First-principles data

| compound | symmetry | system | theory | remark | result | measured |
|---|---|---|---|---|---|---|
| trigonal WMoSeTe3 | P3m1 | neutral Te monovacancy (VTe) (site 1 of 3), calculated in a cell of 24 atoms | rVV10 | doubtful | calculated largest gap near EF 0.351 eV | - |
| tetragonal CaFCl | P4/nmm | O-on-F substitution (OF), 25% O-doped, under +0.75% (001) epitaxial strain | DFT-HSE06 | - | calculated largest gap near EF 4.881 eV; calculated E_LUMO − E_HOMO 2.121 eV; total magnetization of the cell 1 μB; highest spin moment of any atom 0.666 μB | - |
| orthorhombic lithium thiogallate (LiGaS2) | Pmn21 | - | HSE06@PBE | - | calculated largest gap near EF 2.562 eV; calculated E_LUMO − E_HOMO 2.562 eV | LiGaS2 (Pna21): band gap = 4.15 eV |
| rhombohedral LaYAl2O6 | R32 | Bi-on-Y substitution (BiY), substitution level 1/4 | WC | - | calculated largest gap near EF 3.845 eV; calculated E_LUMO − E_HOMO 3.845 eV | - |
| rhombohedral SnGe5N8 | R-3m | C-on-N substitution (CN) (next to 4 Ge), substitution level 1/16 | DFT-PBEsol | - | calculated largest gap near EF 0.890 eV; calculated E_LUMO − E_HOMO 0.000 eV | - |
| beta-Si3N4 | P63/m | In substituting for Si, 1 in 12 | DFT-HSE06 | doubtful: the moment doesn't fit the electron count, so bands are partly filled on this k-mesh | calculated largest gap near EF 4.940 eV; calculated E_LUMO − E_HOMO 0.000 eV; total magnetization of the cell 0.736 μB; highest spin moment of any atom 0.247 μB | undoped Si3N4 (amorphous): band gap = 5.0 eV (approximate value) |
| ilmenite-type MnNiO3 | - | Si-on-Ni substitution (SiNi), substitution level 1/8 | DFT-PBEsol | - | calculated largest gap near EF 0.484 eV; calculated E_LUMO − E_HOMO 0.000 eV | MnNiO3 (rhombohedral, R-3): band gap = 2.2 eV (nanostructure, UV-visible absorption) |
| monoclinic RbNaH2O2 | Pm | N-on-O substitution (NO) (6-fold site), substitution level 1/12 | DFT-PBEsol | - | calculated largest gap near EF 0.913 eV; calculated E_LUMO − E_HOMO 0.776 eV | - |
| rhombohedral BaSrCa2N2Cl2 | R3m | Te-on-Cl substitution (TeCl) (next to 3 Ca and 3 Sr), substitution level 1/8 | DFT-PBE | - | calculated largest gap near EF 1.852 eV; calculated E_LUMO − E_HOMO 0.000 eV | - |
| orthorhombic Mg7S6Se | Imm2 | Sb-on-S substitution (SbS) (site 2 of 3), with 8.33% antimony | DFT-PBEsol | - | calculated largest gap near EF 1.482 eV; calculated E_LUMO − E_HOMO 0.000 eV | - |
| InTeI | - | Sb-on-Te substitution (SbTe) in a sheet, with 12.5% antimony | HSE06@PBE | - | calculated largest gap near EF 1.533 eV; calculated E_LUMO − E_HOMO 0.862 eV; highest spin moment of any atom 0.182 μB | - |
| GaAl2PAs2 | P3m1 | - | DFT-PBE | - | calculated largest gap near EF 1.122 eV; calculated E_LUMO − E_HOMO 1.122 eV | - |
| trigonal WMo3S7Se | P3m1 | - | r2SCAN+D3(BJ)-ATM | - | calculated largest gap near EF 0.655 eV; calculated E_LUMO − E_HOMO 0.655 eV | - |
| tetragonal silica (SiO2) | I-4m2 | - | DFT-HSE06 | - | calculated largest gap near EF 7.382 eV; calculated E_LUMO − E_HOMO 7.382 eV | SiO2 (quartz, P3121): band gap = 9.0 eV (approximate) |
| rhombohedral tricalcium silicate | R3m | N-on-O substitution (NO) (site 6 of 9), substitution level 1/15 | DFT-HSE06 | - | calculated largest gap near EF 4.218 eV; calculated E_LUMO − E_HOMO 0.000 eV; total magnetization of the cell 1 μB; highest spin moment of any atom 0.547 μB | - |
| 2H-tungsten diselenide | - | neutral Se interstitial (Se_{i}), calculated in a cell of 24 atoms | DFT (LDA) | - | calculated largest gap near EF 0.481 eV; calculated E_LUMO − E_HOMO 0.481 eV | undoped WSe2 (P63/mmc): band gap = 1.22 eV (indirect) |
| monoclinic W2Mo2Se7Te | Cm | Bi-on-Te substitution (BiTe), substitution level 1/4 | DFT-PBEsol | doubtful: the moment doesn't fit the electron count, so bands are partly filled on this k-mesh | calculated largest gap near EF 0.705 eV; calculated E_LUMO − E_HOMO 0.000 eV | - |
| tetragonal Hf3ZrO8 | P-42m | - | HSE06@PBE | - | calculated largest gap near EF 6.379 eV; calculated E_LUMO − E_HOMO 6.379 eV | - |
| monoclinic Ge2SSe3 | C2 | Ga-on-Ge substitution (GaGe) (next to 2 S and 2 Se), substitution level 1/12 | AM05 | doubtful: the moment doesn't fit the electron count, so bands are partly filled on this k-mesh | calculated largest gap near EF 1.323 eV; calculated E_LUMO − E_HOMO 0.000 eV | - |
| BiSbS3 | - | neutral Sb monovacancy (VSb) in a sheet, calculated in a cell of 20 atoms | AM05 | doubtful: the moment doesn't fit the electron count, so bands are partly filled on this k-mesh | calculated largest gap near EF 0.498 eV; calculated E_LUMO − E_HOMO 0.000 eV | - |
| orthorhombic Sn3GeO8 | Pmmm | neutral interstitial F (F_{i}), calculated in a cell of 24 atoms | HSE06@PBE | - | calculated largest gap near EF 2.808 eV; calculated E_LUMO − E_HOMO 2.808 eV; total magnetization of the cell 1 μB; highest spin moment of any atom 0.420 μB | - |
| trigonal Al2InGaO6 | P-3m1 | neutral O monovacancy (VO) (next to 1 Al and 3 Ga), calculated in a cell of 30 atoms | HSE06@PBE | - | calculated largest gap near EF 2.124 eV; calculated E_LUMO − E_HOMO 2.124 eV | - |
| rhombohedral zirconium nitride chloride (ZrNCl) | R-3m | Br-on-Cl substitution (BrCl), substitution level 1/8 | HSE06@PBE | - | calculated largest gap near EF 2.927 eV; calculated E_LUMO − E_HOMO 2.927 eV | undoped ZrNCl (R-3m): band gap = 2.5 eV |
| 8H-ZnS | P63mc | - | DFT-r2SCAN | - | calculated largest gap near EF 2.806 eV; calculated E_LUMO − E_HOMO 2.806 eV | band gap = 3.83 eV (8H) |